crystal; symmetry; system; functional; remark; result; lab value
NdMn2Si2; I4/mmm; uniaxial strain ∥ [110]: +2.25%; PBEsol; -; magnetization M 1.28 μ_B/atom; unstrained NdMn2Si2 (ThCr2Si2 type, I4/mmm): saturation moment per atom 1.03 μB (powder, 4.2 K, at 20 kOe, Faraday method)
MnNbSn2; P21; -; PET-OMat-S (machine-learned potential); -; B_0 85 GPa; -
YGaO3; C2/m; -; TPSS; doubtful: it includes the strain energy of another functional's geometry; structural energy difference relative to the Pnma form 150.1 meV per atom; -
BiFe2AlO6; R3; (0001)-plane biaxial strain: -4.5%; r²SCAN; -; magnetization M 0.00 μ_B/atom; -
high quartz (SiO2); -; -; TPSS; doubtful; harmonic mean of the directional hole effective masses 2.792 m₀; -
Co2WMoO8; P2; uniaxial strain ∥ [100]: -1.2%; PET-OMat-S (machine-learned potential); -; "strain energy E_s 0.701 meV per atom; tension-positive uniaxial stress -1.645 GPa"; -
Ge5Si9; Cm; -; PBE; -; "length of lattice vector a 13.06 Å; cell parameter along the b axis 3.945 Å; c lattice constant 11.81 Å; ρ 3.379 g/cm3; mean distance to the closest neighbouring atom 2.394 Å; cell angle beta (conventional cell) 95.73 °"; -
WC-type TaAs; -; -; PBEsol; without LO-TO splitting; highest phonon wavenumber at q = 0 (without LO–TO splitting) 250 cm⁻¹; TaAs (non-centrosymmetric body-centred tetragonal, I41md): highest zone-centre phonon 260.9 cm⁻¹ (single crystal, 300 K, polarized Raman scattering)